ZnCd2F2Br4 (P4/mmm)
functional: PBEsol+U
cell volume per atom: 27 A^3/atom

AlFe3H (Pm-3m)
functional: DFT (LDA)
cell volume per atom: 9 A^3/atom

ordered ZnS0.6Se0.4 (R3m), -2% uniaxial deformation along [1-100]
functional: DFT-PBE
cell volume per atom: 21 A^3/atom

tetragonal ZrH2
functional: DFT-r2SCAN
cell volume per atom: 9 A^3/atom
measured: volume = 9.25 Å³/atom (diffraction)

SiGe2C (P-4m2), +1.5% uniaxial deformation along [100]
functional: GFN1-xTB (tight binding)
cell volume per atom: 18 A^3/atom

SnHfPb2S6 (Pmm2)
functional: PET-OMat-S (machine-learned potential)
cell volume per atom: 27 A^3/atom

ZnCdHg2S2Te2 (P3m1)
functional: PET-OMat-S (machine-learned potential)
cell volume per atom: 30 A^3/atom

ZrGeSi2O8 (C2)
functional: SevenNet-l3i5+D3(BJ) (machine-learned potential)
cell volume per atom: 16 A^3/atom